C-type dysprosium sesquioxide by GGA-PBE → V/N 15.2 Å³/atom [experiment: volume 15.01 Å³/atom (diffraction)]